First-principles data

Fe7Pd3 (P4/nmm, tetragonal) | r2SCAN | shear modulus 57 GPa | Young's modulus E 154 GPa; vs measured: Fe7Pd3 (alloy, Fm-3m): Young's modulus = 72 GPa (295 K, vibrating reed)